When Nb2CoIrNi8 (#115) (1 + 1 superlattice) is calculated with PET-OMat-S (machine-learned potential), the energy of formation is -0.19 eV/atom.

When AuSn4Sb (R-3m) is calculated with GGA-PBEsol, the energy of formation is -0.03 eV/atom.

When Zr2CdC (#63) is calculated with r2SCAN meta-GGA, the energy of formation is -0.71 eV/atom.

We ran SevenNet-0 (machine-learned potential) on Ba4CuAuAs2 (#129) (2 + 2 superlattice) and found that its energy of formation is -0.78 eV/atom.

When Hf4V (#12) is calculated with MACE-MPA-0 (machine-learned potential), the energy of formation is 0.15 eV/atom.

We ran GGA-PBEsol on Si2Ge2N4SO (#8) (1 + 1 superlattice) (remark: doubtful: two programs disagree under PBEsol) and found that its energy of formation is -0.85 eV/atom.

When Fe2MnPt (#187) is calculated with GGA-PBEsol, the energy of formation is 0.16 eV/atom.

When Sc2Ag2Cu2InGa (#115) (2 + 2 superlattice) is calculated with HSE06 hybrid DFT, the energy of formation is -0.34 eV/atom.

We ran r²SCAN+rVV10 on NaLaNiCuAs2 (P-6m2) (2 + 2 superlattice) and found that its energy of formation is -0.73 eV/atom.

We ran r2SCAN meta-GGA on Zn4Ga2MgAl (#12) (2 + 2 superlattice) and found that its energy of formation is 0.04 eV/atom.

We ran optB88-vdW on ZrCrV4C2 (#38) (1 + 1 superlattice) (remark: doubtful: it includes the strain energy of another functional's geometry) and found that its energy of formation is -0.24 eV/atom.

When CaIrO3-type NaZnF3 is calculated with GGA-PBEsol, the energy of formation is -2.48 eV/atom. In the lab, NaZnF3 (Pnma) shows a formation enthalpy of -1344 kJ/mol (powder, 298 K, solution calorimetry in nitric acid).

We ran r²SCAN+rVV10 on AgInTe2 (#31) and found that its energy of formation is -0.27 eV/atom. When AgInTe2 (I-42d) is measured, the formation enthalpy is -115 kJ/mol, or -0.298 eV per atom (at 298 K, by electromotive force measurements).

We ran SCAN on AgCu2InBi2 (#115) (remark: doubtful: it includes the strain energy of another functional's geometry) and found that its energy of formation is 0.10 eV/atom.

When PuGaSn (#191) (1 + 1 superlattice) is calculated with PET-OMat-S (machine-learned potential), the energy of formation is -0.31 eV/atom.

When LuTaS4 (#10) is calculated with vdW-DF-cx (remark: doubtful: it includes the strain energy of another functional's geometry), the energy of formation is -1.56 eV/atom.

When Sc3Pt2 (#164) is calculated with PET-MAD-S 1.6 (machine-learned potential), the energy of formation is -1.18 eV/atom.

We ran rVV10+SOC on YbPtPb2 (#123) and found that its energy of formation is -0.31 eV/atom.

We ran r2SCAN meta-GGA on Fe4InGa (#164) (1 + 1 superlattice) and found that its energy of formation is 0.04 eV/atom.

We ran r2SCAN meta-GGA on LaZrCo2SiGe (P2/c) (2 + 2 superlattice) and found that its energy of formation is -0.65 eV/atom.

We ran GGA-PBEsol on Ti2GaO (#194) and found that its energy of formation is -1.58 eV/atom.

When Mg2Au4AlGa (P-3m1) (1 + 1 superlattice) is calculated with PET-OMAD-S (machine-learned potential), the energy of formation is -0.49 eV/atom.

When MoMnFeGa (#216) is calculated with OFR2, the energy of formation is -0.09 eV/atom.

When IrGa2 (C2/m) is calculated with r2SCAN meta-GGA, the energy of formation is -0.45 eV/atom.

We ran GGA-PBEsol on Zr2Cu2SiGeP2 (#11) (2 + 2 superlattice) and found that its energy of formation is -0.80 eV/atom.

When Cr3Co (#223) is calculated with GGA-PBEsol, the energy of formation is 0.04 eV/atom.

We ran r2SCAN meta-GGA on PdPtZn2O4 (#166) (2 + 2 superlattice) and found that its energy of formation is -0.93 eV/atom.

We ran r2SCAN meta-GGA on Nb3Ta2Mo2 (#166) and found that its energy of formation is -0.11 eV/atom.

We ran DFT-LDA on TaWS4 (#160) (1 + 1 superlattice) and found that its energy of formation is -1.29 eV/atom.

We ran GGA-PBEsol on Ba3GeO (Pm-3m) and found that its energy of formation is -1.38 eV/atom.

We ran r2SCAN meta-GGA on Ti2CuAl2 (#107) and found that its energy of formation is -0.37 eV/atom.

We ran GGA-PBEsol on Nb2Mo5W5 (#10) (1 + 1 superlattice) and found that its energy of formation is -0.06 eV/atom.